Simulation summary

| crystal | symmetry | system | method | remark | cell volume per atom [Å3/atom] | experimental value |
|---|---|---|---|---|---|---|
| NaTe | P6<sub>3</sub>/mmc, No. 194 | - | PET-MAD-S 1.6 (machine-learned potential) | - | 32.1 | - |
| In<sub>6</sub>Bi<sub>3</sub>Pt | Cm, No. 8 | - | r2SCAN | - | 28.8 | - |
| 1T-HfSe<sub>2</sub> | P-3m1, No. 164 | -2.4% biaxial strain in the (0001) plane | r2SCAN+D3(BJ)+SOC | - | 24.2 | - |
| HfZrTi2P2 | I4mm | - | r2SCAN | - | 16.2 | - |
| monoclinic As<sub>2</sub>Se<sub>3</sub> | - | -1% uniaxial strain along [001] | MACE-MPA-0+D3(BJ) (machine-learned potential) | doubtful: it relaxed to a cell whose proportions differ from the given one's by over 8% | 25.6 | unstrained As2Se3 (P21/c): volume 25.93 Å³/atom (diffraction) |
| LaO<sub>2</sub> | C2/m, No. 12 | - | PBEsol | - | 15.1 | - |
| Hf<sub>3</sub>TiRh<sub>4</sub>As<sub>4</sub> | P-43m, No. 215 | - | rSCAN | - | 17.9 | - |
| Lu<sub>3</sub>GaC<sub>2</sub>F<sub>4</sub> | Cm, No. 8 | - | r2SCAN | doubtful: two programs disagree under PBEsol | 14.6 | - |
| GaAl2PAs2 | P3m1 | at 1 GPa | GFN1-xTB (tight binding) | - | 21.8 | - |
| ordered In<sub>0.25</sub>Ga<sub>0.75</sub>P | Pm, No. 6 | at 1.5 GPa | PET-OMat-S (machine-learned potential) | - | 21.8 | - |
| CaMg<sub>3</sub>Bi<sub>2</sub>N<sub>6</sub> | P1, No. 1 | - | PET-OMAD-S (machine-learned potential) | - | 15.3 | - |
| Al2InGa2As5 | Cm | +2.4% biaxial strain in the (010) plane | r2SCAN | - | 24.7 | - |
| PdSb<sub>2</sub> | Pnnm, No. 58 | - | r2SCAN | - | 23.9 | PdSb2 (Pa-3): volume 22.51 Å³/atom (diffraction) |
| Ga2ZnSeSTe2 | P1, triclinic | - | PET-MAD-S 1.6+D3(BJ) (machine-learned potential) | - | 26.0 | - |
| TaSi | Pnma, No. 62 | - | OFR2 | - | 15.1 | - |
| Ac<sub>4</sub>N<sub>2</sub>O<sub>3</sub> | C2/m, No. 12 | - | MACE-MPA-0 (machine-learned potential) | - | 22.0 | - |
| W<sub>2</sub>RuPt | P4/mmm, No. 123 | - | PBEsol | - | 14.8 | - |
| LuC<sub>3</sub>O<sub>6</sub>H<sub>3</sub> | R3m, No. 160 | - | vdW-DF-cx | - | 9.0 | - |
| CoB | Cmcm, No. 63 | - | LDA | - | 7.4 | CoB (Pnma): volume 7.86 Å³/atom (diffraction) |
| Cd<sub>2</sub>ZnSe<sub>2</sub>Te | P3m1, No. 156 | - | LDA | - | 27.7 | - |
| La2Ni3Ge | P-6m2 | +0.5% biaxial strain in the (0001) plane | r2SCAN | - | 20.2 | - |
| Sc<sub>3</sub>RuPt<sub>2</sub> | P4/mmm, No. 123 | - | r2SCAN | - | 17.1 | - |
| NbTe2Cl2 | C2/m | - | r2SCAN+D3(BJ) | - | 27.8 | - |
| Ti<sub>10</sub>CdIn | C2/m, No. 12 | -3% uniaxial strain along [100] | LDA | - | 16.5 | - |
| Pd<sub>2</sub>GaAl<sub>2</sub> | C2/m, No. 12 | - | HSE12s | - | 15.9 | - |
| Au2SiTe3 | Cmc21 | - | rVV10 | - | 30.8 | - |
| Ti5Al2 | C2/m | at 12 GPa | HISS | - | 15.2 | - |
| TiTa3C2 | P3m1 | - | HISS | - | 13.4 | - |
| Ga<sub>2</sub>S<sub>2</sub>Te | I4<sub>1</sub>md, No. 109 | +1.5% uniaxial strain along [100] | r2SCAN | - | 26.3 | - |
| BaPtAuGe<sub>2</sub> | I-4m2, No. 119 | - | HSE03+SOC | - | 22.4 | - |
| Nb<sub>5</sub>Ta | C2/m, No. 12 | - | r2SCAN | - | 18.0 | - |
| rhombohedral LaGaO3 | R-3c | - | PET-OMat-S (machine-learned potential) | - | 12.2 | volume 11.91 Å³/atom (diffraction) |